optB88-vdW gives Ag4Cu (#139) a volume of 16.4 Å³/atom.
r²SCAN+D3(BJ) gives montroydite (mercury(II) oxide) (#62) (remark: doubtful: two programs disagree under rev-vdW-DF2) a volume of 16.2 Å³/atom. As measured, it has a volume of 16.07 Å³/atom (diffraction).
DFT-PBEsol predicts that Ba3Ti2O7 (#139) has a volume of 14.0 Å³/atom.
rev-vdW-DF2 gives SrCaBi2O6 (#146) (-0.75% biaxial strain in the (10-10) plane) a volume of 15.7 Å³/atom.
DFT-PBEsol gives Na3LiSr2O4 (#8) (+2% biaxial strain in the (100) plane) a volume of 14.8 Å³/atom.
DFT-PBEsol gives FeCoGa2 (C2/m) a volume of 11.5 Å³/atom.
DFT-r2SCAN predicts that B3P2Sb (#44) (+3.6% uniaxial strain along [100]) has a volume of 13.9 Å³/atom.
SCAN+rVV10 predicts that Ag2B (#164) has a volume of 13.7 Å³/atom.